hexagonal LaCrGe$_{3}$ (space group P6$_{3}$/mmc); DFT-r2SCAN; total magnetic moment per atom 0.00 μB/atom [experiment: saturation moment per atom = 0.25 μB (hexagonal)]